First-principles data

PBEsol run on BeZnCd8S4Te6 (No. 6) finished: volume = 28.4 Å³ per atom
r2SCAN run on AlNb2W5 (No. 6) finished: volume = 16.3 Å³ per atom
MACE-MPA-0 (machine-learned potential) run on CaYO4 (No. 8) finished: volume = 14.2 Å³ per atom
MACE-MPA-0 (machine-learned potential) run on ZrCo6Si6 (P6/mmm) finished: volume = 12.1 Å³ per atom
PBEsol run on Fe5Pt4Pd (No. 10) finished: volume = 13.4 Å³ per atom
PET-OMat-S (machine-learned potential) run on helvine (Be3Mn4Si3O12S) (remark: not the ground state) finished: volume = 12.8 Å³ per atom [observed: volume = 12.14 Å³/atom (diffraction)]
r2SCAN run on U3Si (triuranium silicide) (No. 140) finished: volume = 18.9 Å³ per atom [observed: volume = 19.77 Å³/atom (diffraction)]
r²SCAN+rVV10 run on Co3CuAl4 (No. 10) finished: volume = 11.8 Å³ per atom
HSE06 run on Al2Ga4P5As (No. 1) finished: volume = 20.8 Å³ per atom
PBEsol run on MoWB4 (No. 8) finished: volume = 9.0 Å³ per atom
PBEsol run on MgCd3Zn2Te2Se4 (Cm) finished: volume = 27.8 Å³ per atom
r2SCAN run on InGa2AlP2As2 (Fmm2) finished: volume = 22.8 Å³ per atom
WC run on ZnCdO2 (No. 8) finished: volume = 13.6 Å³ per atom
PET-OMat-S (machine-learned potential) run on Cu2Sb-type manganese aluminum germanide (No. 129) finished: volume = 14.9 Å³ per atom [observed: volume = 15.15 Å³/atom (diffraction)]
PET-MAD-S 1.6 (machine-learned potential) run on Ta3B4 (No. 71) finished: volume = 10.3 Å³ per atom [observed: volume = 10.30 Å³/atom (diffraction)]
r2SCAN run on SrCuZn3 (Cmcm) finished: volume = 19.4 Å³ per atom